Formula & Space group & Case & Method & Remark & Result & experimental value \\
\hline
PtSe6TiV & No. 156 & - & r2SCAN+rVV10 & doubtful: it includes the strain energy of another functional's geometry & formation energy from the elements -0.84 eV/atom & - \\
Cu3PSe4 & I-42m & - & DFT (PBEsol) & - & V/N 20.1 Å3/atom & Cu3PSe4 (Pmn21): volume 20.39 Å³/atom (diffraction) \\
HfZrAg8 & C2/m & +3.6% uniaxial strain along [100], other dimensions held & DFT (PBEsol) & - & calculated E_gap 0.00 eV & - \\
As4Cd2GeSn & No. 40 & - & vdW-DF-cx & - & density of states within about 0.4 eV of the Fermi energy 0.202 states/eV per atom & - \\
MnS4Y2 & No. 227 & - & DFT (LDA) & - & magnetic moment per atom 0.71 μB per atom & - \\
Ta3SBr7 & Cm & -3% uniaxial strain along [010] & OFR2 & - & median optical excitation energy 4.742 eV & - \\
CoFe3Ni4 & No. 123 & - & DFT (PBEsol) & - & density of states within about 0.2 eV of the Fermi energy 0.758 states/eV per atom; spin polarization P close to the Fermi level -45.11 %; maximum site-projected spin moment 2.508 μ_B & - \\
SrPdNiAl5 & Imm2 & - & PET-OMat-S (machine-learned potential) & - & K0 74 GPa & - \\